DFT results

According to PBE, AsGaInP [R3m, #160] has a volume of 25.3 Å³/atom.
Measurements on TlInSe2 (I4/mcm) find a volume of 27.90 Å³/atom (diffraction). According to PET-OMAD-S (machine-learned potential), TlSe-type thallium indium diselenide has a volume of 27.1 Å³/atom.
Experiment gives SiC (P63mc) a volume of 10.36 Å³/atom (6-layer polytype, diffraction). At the PET-OMat-S (machine-learned potential) level, 6H-SiC [P63mc] shows a volume of 10.5 Å³/atom.
According to PET-OMat-S (machine-learned potential), AsCe₂GaSb₄ [I4mm, #107] (-2.4% biaxial strain in the (001) plane) has a volume of 24.4 Å³/atom.